Simulation summary

Task: estimate the DFT-LDA result for FeRh2Te4 [P-1] (remark: doubtful: it includes the strain energy of another functional's geometry).
Answer: E$_{f}$ -0.2 eV/atom

Task: estimate the HSE06 hybrid DFT result for CoRu$_{5}$Sn$_{6}$ [C2/m, no. 12].
Answer: N(E) within ~0.4 eV of E$_{F}$ 0.333 states/eV per atom, DOS spin polarization near E$_{F}$ -29.20 % and largest on-site spin moment 2.002 μ_B

Q: What does AM05 give for Hg$_{6}$Cu [R$\bar{3}$m, no. 166]?
A: The N(E) within ~0.2 eV of E$_{F}$ is 0.286 states/eV per atom.

Task: estimate the HSE06 hybrid DFT result for CsMnBr$_{3}$ (caesium manganese bromide) [Pm$\bar{3}$m, no. 221] (on the lattice of CsMnCl3).
Answer: calculated bandgap energy 4.5 eV

Task: estimate the HSE06 hybrid DFT result for PbNiC$_{2}$O$_{6}$ [R$\bar{3}$m, no. 166] (at 7.5 GPa).
Answer: lattice constant a 4.883 Å, lattice constant c 15.75 Å, calculated density 5.912 g/cc, ⟨d$_{NN}$⟩ 1.499 Å, shortest C–neighbor distance in the first coordination shell 1.274 Å and longest C bond length in the first coordination shell 1.274 Å

Task: estimate the r2SCAN meta-GGA result for Al$_{7}$P$_{6}$Sb [R3m, no. 160].
Answer: calculated density 2.724 g/cc, ⟨d$_{NN}$⟩ 2.385 Å, lattice constant a 3.935 Å, lattice constant c 67.73 Å and ⟨d⟩ from the Al site to its 4 NNs 2.415 Å

As measured, LaTiO3 (Pm-3m) has a volume of 12.05 Å³/atom (diffraction).
Task: estimate the revTPSS result for cubic LaTiO3 [Pm-3m].
Answer: volume 12 Å3/atom

Q: What does r2SCAN meta-GGA give for VGeO$_{4}$ [I$\bar{4}$, no. 82]?
A: The lattice constant a is 5.126 Å, the lattice constant c is 8.130 Å, the calculated density is 2.916 g/cc and the ⟨d$_{NN}$⟩ is 1.755 Å.

Task: estimate the PET-OMat-S (machine-learned potential) result for Cr$_{2}$Co$_{3}$ [I4/mmm, no. 139] (at 10 GPa).
Answer: volume 10 Å3/atom

Task: estimate the rev-vdW-DF2 result for Pb$_{3}$Hg$_{2}$S$_{5}$ [R3m, no. 160].
Answer: E$_{f}$ -0.4 eV/atom

In experiments on Fe2O3 (R-3c), the volume is 10.06 Å³/atom (diffraction).
Task: estimate the r2SCAN meta-GGA result for post-perovskite diiron trioxide [Cmcm, no. 63].
Answer: volume 10 Å3/atom

Task: estimate the HSE06+D3 result for C$_{4}$Cl$_{3}$CoO$_{4}$Pb [R3, no. 146] (on the lattice of C4Cl3CoO4Ge) (remark: doubtful).
Answer: direction-averaged hole mass m$_{h}$ (harmonic mean) 3.308 m0

Q: What does r2SCAN+SOC give for C12H14Ru [P212121] (at 1.5 GPa)?
A: The calculated bandgap energy is 3.2 eV.

Q: What does r2SCAN meta-GGA give for La$_{2}$Pt$_{5}$Si$_{2}$ [P4/mmm, no. 123]?
A: The E$_{f}$ is -1.1 eV/atom.

Task: estimate the MS0 result for SnHg$_{2}$STe$_{2}$ [C2/m, no. 12].
Answer: N(E) within ~0.4 eV of E$_{F}$ 0.311 states/eV per atom

Task: estimate the MACE-MPA-0 (machine-learned potential) result for Cd$_{2}$Hg$_{2}$ZnTe$_{5}$ [I$\bar{4}$m2, no. 119].
Answer: lowest zone-centre optic mode frequency (negative when imaginary) 24.17 1/cm